crystal, space group, case, measured, method, result
SnO2, -, "sheet, two layers, parallel, O over a deeper O", -, PBE+D3(BJ), lattice constant a 3.215 Å; mean distance to the nearest neighbour 2.116 Å; height between the outermost atoms 6.681 Å; spacing of the two layers' centres 4.650 Å
indium(II) sulfide, -, "2D sheet, bilayer, 0° twist, S atop In", -, PBE+D3(BJ), lattice constant a 3.874 Å; mean distance to the nearest neighbour 2.534 Å; height between the outermost atoms 13.24 Å; spacing of the two layers' centres 8.063 Å
TaNb2N3, Cm, -, -, DFT (PBE), lattice constant a 7.720 Å; lattice constant b 2.957 Å; lattice constant c 5.880 Å; density 10.35 g/cm³; mean distance to the nearest neighbour 2.230 Å; β of the conventional cell 102.1 °
Sb2SSeTe, -, "sheet, two layers, parallel, Te over S", -, PBE+D3(BJ), lattice constant a 4.035 Å; mean distance to the nearest neighbour 2.854 Å; height between the outermost atoms 17.35 Å; spacing of the two layers' centres 10.47 Å
cobalt ditelluride, -, "2D sheet, bilayer, one layer rotated by 180°, Te directly above Co", -, rev-vdW-DF2, lattice constant a 3.667 Å; mean distance to the nearest neighbour 2.537 Å; height between the outermost atoms 8.632 Å; spacing of the two layers' centres 5.808 Å
BiSbSe3, -, "2D sheet, untwisted bilayer, Se over a subsurface Se site of the other layer", -, PBE+D3(BJ), lattice constant a 4.068 Å; mean distance to the nearest neighbour 2.859 Å; height between the outermost atoms 16.43 Å; spacing of the two layers' centres 9.478 Å
SnSb2Te4, -, "sheet, two layers, parallel, Te over Sb", -, rVV10, lattice constant a 4.407 Å; mean distance to the nearest neighbour 3.114 Å; height between the outermost atoms 25.67 Å; spacing of the two layers' centres 14.38 Å
rock-salt NaCl, Fm-3m, -, "a = 5.639 Å (sodium chloride structure, 298 K), density 2.2 g/cm³ (rock salt, 290 K)", DFT (PBEsol), lattice constant a 5.602 Å; density 2.208 g/cm³; mean distance to the nearest neighbour 2.801 Å; mean distance from Na to its 6 nearest neighbours 2.801 Å
ZrSeTe, -, "2D sheet, parallel-stacked bilayer with Te in the hollow position", -, PBE+D3(BJ), lattice constant a 3.749 Å; mean distance to the nearest neighbour 2.761 Å; height between the outermost atoms 10.13 Å; spacing of the two layers' centres 6.582 Å
CdZnTe2, #156, -, -, DFT (PBEsol), lattice constant a 4.424 Å; lattice constant c 7.332 Å; density 5.785 g/cm³; mean distance to the nearest neighbour 2.682 Å; mean distance from Cd to its 4 nearest neighbours 2.783 Å
gallium monophosphide, -, -, "a = 5.45 Å (zincblende, table headed low temperature), density 4130 kg/m³ (cubic -43m)", DFT (PBE), lattice constant a 5.504 Å; density 4.012 g/cm³; mean distance to the nearest neighbour 2.383 Å; mean distance from Ga to its 4 nearest neighbours 2.383 Å
carbon, -, 2D sheet, -, rVV10, lattice constant a 2.471 Å; mean distance to the nearest neighbour 1.427 Å; height between the outermost atoms 0.000 Å
2H-copper scandium oxide, #194, -, "a = 3.223, c = 11.413 Å", DFT (PBEsol), lattice constant a 3.201 Å; lattice constant c 11.30 Å; density 4.653 g/cm³; mean distance to the nearest neighbour 1.888 Å; mean distance from Sc to its 6 nearest neighbours 2.106 Å
Al2SeS, -, "2D sheet, bilayer, 0° twist, Se atop S", -, PBE+D3(BJ), lattice constant a 3.635 Å; mean distance to the nearest neighbour 2.383 Å; height between the outermost atoms 13.37 Å; spacing of the two layers' centres 8.551 Å
ZrSSe, -, "2D sheet, bilayer, one layer rotated by 180°, S directly above Zr", -, PBE+D3(BJ), lattice constant a 3.689 Å; mean distance to the nearest neighbour 2.598 Å; height between the outermost atoms 9.042 Å; spacing of the two layers' centres 5.990 Å
potassium hexabromoselenate(IV), #225, -, a = 10.38 Å (K2PtCl6 type (J1_1)), r2SCAN meta-GGA, lattice constant a 10.49 Å; density 3.661 g/cm³; mean distance to the nearest neighbour 2.830 Å; mean distance from Br to its nearest neighbour 2.578 Å